Simulation summary

Within PBE0@PBE, a two-dimensional crystal of tetradymite-type Bi2Se2Te (3 layers) is found to have a calculated VBM–CBM gap of 1.61 eV. Experiment gives bulk Bi2Se2Te (alloy, R-3m) a band gap of 0.25 eV (ARPES at 10-80 K).
Within HSE06, hexagonal lanthanum chloride (0001) (10.8 Å film) is found to have a calculated VBM–CBM gap of 5.66 eV. Experimentally, bulk LaCl3 (P63/m) has a band gap of 7.0 eV.
cerium monosilicide [Pnma] was studied in PBEsol, where its net magnetic moment μ equals 0.26 μB per atom. Experiment gives CeSi (Pnma) a saturation moment per atom of 0.875 μB (orthorhombic FeB-type, single crystal).
C4 Mo3 W1 (1 0 0) [Imm2] (5.8 Å film) was studied in PBEsol, where its mean nearest-neighbour (NN) spacing equals 2.079 Å, its vertical distance between the film's topmost and bottommost nuclei equals 4.144 Å and its minimum nearest-neighbour distance equals 2.020 Å.
Al1 C2 Mo3 [P6_3/mmc] was studied in PET-MAD-S 1.6 (machine-learned potential), where its Hill-averaged shear modulus GH equals 91.13 GPa, its polycrystalline Young's modulus (Hill) equals 238.4 GPa, its stiffness matrix element C11 equals 291.8 GPa, its stiffness matrix element C12 equals 126.2 GPa, its stiffness matrix element C13 equals 177.0 GPa and its stiffness matrix element C33 equals 350.1 GPa.
TiAl3-type NbGa3 (1 0 0) (5.7 Å film) was studied in PET-OMAD-S (machine-learned potential), where its surface formation energy equals 1.62 J m⁻².
Within AM05, a neutral Cd antisite on the Mg site (CdMg) (site 1 of 2) in Cd1 Mg2 O6 Zn3 [Cm] (24-atom cell, from the pure elements) (remark: doubtful: it includes the strain energy of another functional's geometry) is found to have a ΔEf of 3.33 eV.
Al1 As5 Ga4 [Imm2] was studied in PET-OMAD-S (machine-learned potential), where its incompressibility equals 64 GPa.
Within WC, Zn substituting for In in Sc3In2N5 [C2/m] (1 in 6) (remark: doubtful: it includes the strain energy of another functional's geometry) is found to have a substitution energy E_sub of 0.57 eV.
Within PBE, Si2GeSn [R3m] is found to have a cell length a of 4.113 Å and a lattice constant c of 20.34 Å.
Within PBE, Al1 Ga3 N4 (0 1 0) [Cm] (6.3 Å film) is found to have a calculated smallest direct gap of 2.193 eV. As measured, Al1 Ga3 N4 (alloy, P63mc) has a band gap of 3.95 eV (film, 106 nm, 300 K, spectroscopic ellipsometry).
C1 Si3 Sn2 [Imm2] was studied in PBE, where its average volume per atom equals 21.2 A^3/atom.